Computed values

When KPaO3 (space group Pm-3m) is calculated with r2SCAN+rVV10, the formation enthalpy is -3.4 eV/atom.

We ran DFT (r2SCAN) on tetragonal ScOs4Al8 (space group I4/mmm) and found that its formation enthalpy is -0.6 eV/atom.

We ran DFT (r2SCAN) on Mn3TlC (space group Pm-3m) and found that its formation enthalpy is 0.0 eV/atom.

When trigonal NaCaBiCl6 (space group P312) is calculated with r2SCAN+rVV10, the formation enthalpy is -1.9 eV/atom.

Measurements on BaUO4 (Pbcm) find a formation enthalpy of -1988 kJ/mol. When tetragonal BaUO4 (space group I41/a) is calculated with r2SCAN+rVV10, the formation enthalpy is -3.2 eV/atom.

When tetragonal LiBa2ScSi2 (space group P-4m2) is calculated with r2SCAN+rVV10, the formation enthalpy is -0.5 eV/atom.

We ran r2SCAN+rVV10 on Ra2RuH6 (space group Fm-3m) and found that its formation enthalpy is -0.6 eV/atom.

When orthorhombic Pt2Te3 (space group Pmmn) is calculated with r2SCAN+D4, the formation enthalpy is -0.2 eV/atom.